Task: estimate the DFT (PBEsol) result for orthorhombic AlGa<sub>2</sub>P<sub>2</sub>As [Imm2].
Answer: v<sub>L</sub> (polycrystal) 6.000 km/s, shear sound speed (polycrystalline) 3.450 km/s and θ<sub>D</sub>^el 413.4 K

Task: estimate the rMS-RPBEl result for L12 Pt3Sn [Pm-3m] (+0.5% biaxial strain in the (111) plane).
Answer: D(E) averaged from about 0.2 eV below to about 0.2 eV above E<sub>F</sub> 0.312 states/eV per atom, mean Fermi velocity ⟨v<sub>F</sub>⟩ 3.187 10⁵ m/s, strain energy 0.785 meV per atom and average in-plane stress (tensile positive) 1.630 GPa

Task: estimate the PET-OMAD-S (machine-learned potential) result for NbTi3C2N2 [I4/mmm].
Answer: lowest q = 0 optical phonon frequency ν<sub>opt</sub> (minus sign if imaginary) 193.4 cm-1

Task: estimate the MACE-MPA-0 (machine-learned potential) result for tetragonal AlNi<sub>6</sub>Zr [P4/mmm] ((110) plane strained biaxially by +1.5%).
Answer: lowest q = 0 optical phonon frequency ν<sub>opt</sub> (minus sign if imaginary) 121.8 cm-1

Task: estimate the DFT-LDA result for tetragonal AlTiSc<sub>2</sub>O [P4/mmm] (remark: doubtful: it includes the strain energy of another functional's geometry).
Answer: ΔH<sub>f</sub> -1.58 eV/atom

Task: estimate the r2SCAN meta-GGA result for rhombohedral AlCsC<sub>2</sub>O<sub>6</sub> [R-3] (remark: without LO-TO splitting).
Answer: highest phonon wavenumber at q = 0 (without LO–TO splitting) 1451 cm-1

Q: What does HSE06 hybrid DFT give for rhombohedral Rh<sub>2</sub>BaSi [R-3m]?
A: The theoretical energy band gap is 0.00 eV.

Q: What does TASK give for trigonal Sr<sub>2</sub>TeCl<sub>2</sub> [P-3m1] (remark: doubtful)?
A: The harmonic average of the effective mass of holes over crystal directions is 0.996 m_0.

Task: estimate the PET-OMat-S (machine-learned potential) result for trigonal Cd<sub>3</sub>STe<sub>2</sub> [P3m1].
Answer: average lattice thermal conductivity at 300 K 2.960 W/m-K, 300 K lattice thermal conductivity (LTC) transverse to the c axis 2.974 W/m-K, κ<sub>ph</sub> ∥ c at 300 K 2.931 W/m-K and isotopically pure lattice thermal conductivity κ<sub>pure</sub> at 300 K, averaged over x, y and z 2.990 W/m-K

Q: What does PET-OMat-S (machine-learned potential) give for rhombohedral Au<sub>4</sub>SrP<sub>2</sub> [R-3m]?
A: The bulk modulus B is 77 GPa.

In the lab, Rb0.5Li0.5Br (Cmcm) at ambient pressure shows a volume of 31.56 Å³/atom (diffraction).
Q: What does r²SCAN+D3(BJ)-ATM give for orthorhombic ordered Rb<sub>0.5</sub>Li<sub>0.5</sub>Br [Immm] (at 3 gigapascals)?
A: The average volume per atom is 27.2 A^3/atom.

Task: estimate the GFN1-xTB (tight binding) result for tetragonal B<sub>2</sub>NP [I-42d] (uniaxial strain ∥ [100]: -1%).
Answer: strain energy 1.084 meV per atom and uniaxial normal stress (compression negative) -3.997 GPa